Simulation summary

Crystal & Symmetry & Case & Theory & Result & experimental value \\
\hline
Al$_6$In$_6$SbAs$_{11}$ & P222$_1$, #17 & - & HSE06 & computed band gap 1.36 eV & - \\
olivine-type ScLiSiO$_4$ & - & - & r2SCAN & bulk modulus 113 GPa & bulk modulus = 118 GPa (olivine, single crystal, 300 K, isothermal, K' fixed at 4, high-pressure X-ray diffraction) \\
rubidium metatitanate & P-1, #2 & - & r2SCAN & shear modulus 13 GPa; Young's modulus 34 GPa & - \\
HfBa$_2$S$_5$ & P2, #3 & - & r2SCAN+rVV10 & density 4.73 g/cm³; energy above competing phases 64 meV/atom; cohesive energy 5.25 eV/atom & - \\
bismuth dioxide & C2/c, #15 & - & r2SCAN & density 9.34 g/cm³; energy above competing phases -1 meV/atom; cohesive energy 3.75 eV/atom & - \\
BaMgH3F & Pnma & (210) surface & r2SCAN & ionization potential 5.16 eV & - \\
zirconium disilicide & Cmcm, #63 & - & r2SCAN & energy of formation -0.66 eV per atom & formation enthalpy = -159 kJ/mol (C49, 298 K) \\
Bi$_5$Ni$_2$Ba$_{12}$Te & Pm, #6 & - & r2SCAN+rVV10 & shear modulus 13 GPa; Young's modulus 33 GPa & - \\
Sr2BeMnO5 & Imma & - & r2SCAN & volume 11.3 Å³ per atom & - \\
SnHf$_3$O$_8$ & P2, #3 & - & r2SCAN & static permittivity 18.6 & SnHf3O8 (alloy, Pbcn): static permittivity = 13 (dielectric measurement) \\
Na2MoO4 & P-1 & - & r2SCAN & density 2.86 g/cm³; energy above competing phases 43 meV/atom; cohesive energy 4.93 eV/atom & Na2MoO4 (Fd-3m): density = 3.5 g/cm³ \\
AlCu & P2/m, #10 & (001) facet, sites: 1 & RPA, on RPBE's structures & adsorption energy of Cl in the RPA -0.85 eV & - \\
ordered In$_{0.5}$Ga$_{0.5}$Sb & I-42d, #122 & - & r2SCAN & energy of formation -0.23 eV per atom & - \\
alpha-Mg2V2O7 & P21/c & - & r2SCAN & volume 11.7 Å³ per atom & volume = 11.74 Å³/atom (diffraction) \\
L10 ZnPt & - & - & PBEsol & density 15.50 g/cm³; energy above competing phases -86 meV/atom; states at Fermi level 0.22 per eV per atom & - \\
Cd$_2$Ba$_3$As$_2$S$_2$ & R-3m, #166 & - & QSGW & computed band gap 1.78 eV & - \\